LuPd2Sb (Fm-3m): calculated and measured properties

### Lattice constant a
| source | value | notes |
|---|---|---|
| r2SCAN | 6.694 Å | calculated |
| PBEsol | 6.648 Å | calculated |
| experiment | 6.626 Å | polycrystal, powder X-ray diffraction |